DFT results

According to PBEsol, InSbTe2 in P4/mmm has a bulk modulus of 52 GPa.

According to PET-OMat-S+D3(BJ) (machine-learned potential), molybdenum hexafluoride (MoF6) in Pnma (uniaxial strain ∥ [001]: +0.75%) has a volume of 15 Å³/atom. When unstrained MoF6 (Pnma) is measured, the volume is 14.84 Å³/atom (diffraction).

According to MACE-MPA-0 (machine-learned potential), PtAg5 in P-62m has a volume of 17 Å³/atom.

According to GFN1-xTB (tight binding), B5AlN4As2 in R3 has a stiffness matrix element C13 of 69.44 GPa, a stiffness matrix element C33 of 217.2 GPa, a stiffness matrix element C44 of 70.53 GPa, a Hill-averaged Poisson ratio of 0.231, a longitudinal wave velocity of the polycrystalline aggregate of 8.724 km/s and a polycrystalline transverse sound velocity of 5.163 km/s.

According to HSE06, N-niobium pentoxide ((100) plane strained biaxially by +3%, remaining dimensions unchanged) has a computed electronic band gap of 3.1 eV. Experiment gives unstrained Nb2O5 (phase not stated) a band gap of 3.49 eV.

At the AFQMC level, MgS in Cmcm shows an E_coh per atom of 3.864 eV per atom. In experiments on MgS (Fm-3m), the cohesive energy is 739 kJ/mol, or 3.83 eV per atom (heats of formation).

According to r2SCAN, InB2NAs2 in P3m1 has a density of 5.842 g/cc, a mean distance to the closest neighbouring atom of 1.977 Å, an a-axis length of 2.963 Å, a cell parameter along the c axis of 22.45 Å and a B-site bond distance averaged over the first neighbor shell of 1.864 Å.

According to MACE-MPA-0 (machine-learned potential), AgTlMnTe2 in F222 (under 0.5 GPa pressure) has a volume of 29 Å³/atom.